## ordered Sn₀.₇₅Ge₀.₂₅O (space group P2₁), free-standing 2D crystal, number of layers: 1
MACE-MPA-0 (machine-learned potential) results
remark: doubtful: it includes the strain energy of another functional's geometry
ΔE_f: -1.27 eV per atom

## IrNiSi2 (space group Pmn21)
DFT-LDA results
remark: doubtful: it includes the strain energy of another functional's geometry
ΔE_f: -0.67 eV per atom

## monoclinic HfO2 (space group P21/c)
DFT (PBE) results
remark: doubtful: it includes the strain energy of another functional's geometry
ΔE_f: -3.57 eV per atom
expt.: formation enthalpy -3.8457 eV/atom (monoclinic, 298 K)

## ordered In₀.₈Al₀.₂P₀.₆As₀.₄ (space group R3m)
DFT (PBE) results
remark: doubtful: it includes the strain energy of another functional's geometry
ΔE_f: -0.27 eV per atom

## LaY (space group P-6m2)
DFT (PBEsol) results
ΔE_f: 0.05 eV per atom

## chalcopyrite AgGaS₂
SevenNet-l3i5+D3(BJ) (machine-learned potential) results
ΔE_f: -0.58 eV per atom
expt.: formation enthalpy -302.8 kJ/mol (298 K, EMF)

## Ni3 Sn1 (space group Pmmn)
PET-OMat-S (machine-learned potential) results
ΔE_f: -0.17 eV per atom
expt.: Ni3 Sn1 (P63/mmc): formation enthalpy -93.8 kJ/mol, or -0.243 eV per atom

## TiSi2-type TiGe₂
DFT (PBE) results
ΔE_f: -0.39 eV per atom